First-principles data

As measured, SrSnP (P4/nmm) has a = 4.345, c = 8.942 Å (NbCrN type).
Q: What does PBEsol give for SrSnP (P4/nmm)?
A: The lattice constant a is 4.325 Å, the lattice constant c is 8.890 Å, the density is 4.740 g/cm³, the mean distance to the nearest neighbour is 2.644 Å and the shortest distance between two atoms is 2.458 Å.

Task: estimate the optB88-vdW result for the (010) surface of Zr2NbCN2 (Imm2) (9.1 Å film).
Answer: calculated band gap 0.00 eV

Task: estimate the PBE result for phosphorus on the sulfur site (next to 1 Nb and 2 W) in a sheet of WNbS$_4$ (doped with 12.5% phosphorus).
Answer: density of states within about 0.4 eV of the Fermi level 0.538 states/eV per atom

Q: What does PBE give for trigonal NbBaSbO$_6$ (P312)?
A: The density is 5.096 g/cm³, the mean distance to the nearest neighbour is 2.094 Å, the lattice constant a is 5.417 Å, the lattice constant c is 5.744 Å, the mean distance from Sb to its 6 nearest neighbours is 2.018 Å and the mean distance from Nb to its 6 nearest neighbours is 2.011 Å.

As measured, MoAlB (Cmcm) has a volume of 11.61 Å³/atom (diffraction).
Task: estimate the MACE-MPA-0 (machine-learned potential) result for MoAlB MAB phase (Cmcm).
Answer: volume 11.5 Å³/atom

Task: estimate the PBE result for the (110) surface of HfZrO4 (I41/a) (7.1 Å film).
Answer: ionization potential 5.70 eV

Task: estimate the PBEsol result for cubic InAl$_3$N$_4$ (P-43m).
Answer: volume 11.6 Å³/atom

Q: What does PET-OMAD-S (machine-learned potential) give for rhombohedral ZrHfC$_2$ (R-3m)?
A: The volume is 12.5 Å³/atom.

Task: estimate the PBEsol result for the (110) surface of RuNiCu3 (I4mm) (7.1 Å film).
Answer: density of states within about 0.2 eV of the Fermi level 1.086 states/eV per atom, spin polarisation near the Fermi level -11.85 % and largest spin moment on one atom 0.993 μB

Q: What does PBEsol give for monoclinic Ti$_3$GeO$_8$ (Cm)?
A: The calculated widest gap near the Fermi level is 2.412 eV and the calculated gap between filled and empty levels is 2.412 eV.

Task: estimate the SevenNet-l3i5 (machine-learned potential) result for sulfur on the chlorine site in tetragonal PtK$_2$Cl$_4$ (P4/mmm) (substitution level 1/16).
Answer: substitution energy 1.69 eV

In experiments on LiNbO3 (R3c), the electron affinity is 1.5 eV.
Task: estimate the PBEsol result for the (11-20) surface of ferroelectric LiNbO3 (R3c) (10.3 Å film).
Answer: electron affinity 3.86 eV

Q: What does PBE give for titanium on the yttrium site in trigonal InScYN$_3$ (P3m1) (substitution level 1/4)?
A: The lattice constant a is 3.314 Å, the lattice constant c is 8.012 Å, the mean distance from the doped site to its 6 nearest neighbours is 2.244 Å and the change in volume per atom is -2.914 %.

In experiments on BiNaO3 (R-3), the band gap is 2.53 eV.
Task: estimate the AM05 result for ilmenite BiNaO$_3$ (R-3).
Answer: calculated band gap 1.28 eV

Q: What does PBEsol give for fluorine on the oxygen site in rhombohedral OICl (R-3) (substitution level 1/12)?
A: The lattice constant a is 16.01 Å, the lattice constant c is 6.503 Å, the mean distance from the doped site to its nearest neighbour is 2.315 Å and the change in volume per atom is 3.817 %.

Q: What does optB88-vdW give for a (110)-oriented tetragonal MoW$_2$Si$_6$ surface (I4/mmm) (thickness t = 6.8 Å)?
A: The density of states within about 0.2 eV of the Fermi level is 0.652 states/eV per atom.